DFT (r2SCAN) run on Sn2SSe3, sheet (remark: doubtful: the cells may differ in a second way, such as a distortion that only some of them made, so their differences needn't come from the stated change) finished: theoretical E_g = 1.16 eV
WC run on Ir2PtNiSi4 in No. 6 (remark: doubtful: it includes the strain energy of another functional's geometry) finished: heat of formation = -0.71 eV per atom
DFT (PBE) run on K2Ge2Se5 in No. 11, strained +6.75% in shear between [001] and [010] finished: shear component of the stress tensor = 0.162 GPa
vdW-DF-C09 run on 4H-ZnS finished: wavenumber of the lowest-lying optical phonon at the Brillouin zone centre (negative if imaginary) = 68.86 cm-1
MACE-MPA-0+D3(BJ) (machine-learned potential) run on AgO4I in I-42m finished: atomic volume = 16.4 Å³ per atom; vs lab value: AgO4I (I41/a): volume = 14.51 Å³/atom (diffraction)
DFT (PBEsol) run on EuPb3 in No. 123, strained +1.8% in shear between [110] and [001] finished: electronic density of states near the Fermi level (within about 0.4 eV) = 1.058 states/eV per atom, maximum spin magnetic moment on a single atom = 6.564 μ_B, strain energy = 0.809 meV per atom, shear component of the stress tensor = 0.511 GPa
DFT (PBEsol) run on Cs2Ca2Cl3Br3 in No. 25 (remark: doubtful) finished: reciprocal of the direction-averaged inverse hole effective mass = 1.335 m0
DFT-LDA run on SnTe2 in Fd-3m finished: a-axis length = 11.24 Å, density ρ = 6.999 g/cm³, average nearest-neighbor distance = 2.959 Å, minimum first-shell distance around Te = 2.959 Å, maximum distance from Te to its first-shell neighbors = 2.959 Å
DFT (PBEsol) run on Zr3CN2 in No. 164, +2% (0001) biaxial strain, out-of-plane dimension fixed finished: average nearest-neighbor distance = 2.312 Å, minimum first-shell distance around Zr = 2.302 Å, maximum distance from Zr to its first-shell neighbors = 2.365 Å
DFT (PBEsol) run on Pb4GeSeTe4 in No. 160 finished: reciprocal of the direction-averaged inverse hole effective mass = 0.212 m0
PET-MAD-S 1.6 (machine-learned potential) run on Ta2Se5 in No. 10 finished: heat of formation = -0.51 eV per atom
GW (G0W0 from PBE) run on 1T-SnSSe finished: theoretical E_g = 1.36 eV; vs lab value: SnSSe (alloy, P-3m1): band gap = 1.59 eV (nanostructure, diffuse reflectance)
PET-MAD-S 1.6 (machine-learned potential) run on MoVC2 in Pmma finished: wavenumber of the lowest-lying optical phonon at the Brillouin zone centre (negative if imaginary) = 164.9 cm-1
PET-OMat-S (machine-learned potential) run on CoRhAs in No. 189 finished: heat of formation = -0.15 eV per atom
PET-OMAD-S (machine-learned potential) run on Tl4C2TeSe in No. 160 finished: heat of formation = 0.83 eV per atom
DFT-LDA run on stannite-type Cu2ZnSiS4 finished: heat of formation = -0.68 eV per atom
PET-OMAD-S (machine-learned potential) run on MgZn7O8 in No. 12, (001)-plane biaxial strain: +1% finished: atomic volume = 9.8 Å³ per atom
DFT (PBEsol) run on GeSi3O8 in C2/m, -0.75% biaxial strain in the (100) plane finished: atomic volume = 8.2 Å³ per atom
SevenNet-l3i5 (machine-learned potential) run on CoCuGaSb in Pmc21, +1% biaxial strain in the (001) plane finished: atomic volume = 15.8 Å³ per atom
DFT (PBEsol) run on HfZrWC in P-6m2, -3% uniaxial strain along [0001] finished: electronic density of states near the Fermi level (within about 0.2 eV) = 0.852 states/eV per atom, strain energy = 10.99 meV per atom, longitudinal stress in uniaxial tension (+) or compression (−) = -7.343 GPa
DFT-LDA run on InScN2 in P3m1, P3m1 order with 38% unlike pairs finished: relative energy vs. the P3m1 ordering with 25% heteroatomic pairs = 11.20 meV per atom
rSCAN run on CSi2O6 in C222 finished: atomic volume = 11.5 Å³ per atom
DFT (PBEsol) run on Ge5SiN8 in No. 82 (remark: without LO-TO splitting) finished: ω_max(Γ) = 865 cm-1
DFT (PBE) run on CuO in No. 225 finished: atomic volume = 9.6 Å³ per atom; vs lab value: CuO (C2/c): volume = 10.13 Å³/atom (diffraction)
DFT (PBEsol) run on TaMoCo6 in No. 123 finished: a-axis length = 5.053 Å, cell length c = 3.568 Å, density ρ = 11.49 g/cm³, average nearest-neighbor distance = 2.496 Å, minimum first-shell distance around Mo = 2.498 Å, maximum distance from Mo to its first-shell neighbors = 2.527 Å
DFT (PBEsol) run on 2H-SiGe finished: elastic tensor component C33 = 189.9 GPa, elastic tensor component C44 = 44.05 GPa, Poisson's ratio (Voigt–Reuss–Hill average) = 0.222, empirically estimated Vickers hardness = 8.446 GPa, v_L (polycrystal) = 6.332 km/s, v_t (polycrystal) = 3.785 km/s
DFT (PBE) run on BAlAsSb in No. 25 finished: wavenumber of the lowest-lying optical phonon at the Brillouin zone centre (negative if imaginary) = 76.23 cm-1
AM05 run on Ag2NiSn in No. 225 finished: theoretical E_g = 0.00 eV
rev-vdW-DF2 run on SnGeSe2, two-dimensional crystal, ε_biax = +3% in plane finished: CBM depth below vacuum = 4.08 eV
DFT (r2SCAN) run on NaTa3O8 in Pmmn (remark: doubtful: it includes the strain energy of another functional's geometry) finished: heat of formation = -2.99 eV per atom
rev-vdW-DF2 run on TaNbSeSTe2 in P3m1, at 4 GPa finished: atomic volume = 22.1 Å³ per atom
SCAN run on InGaSe2, two-dimensional crystal (remark: doubtful: the cell isn't fully relaxed) finished: IP = 6.27 eV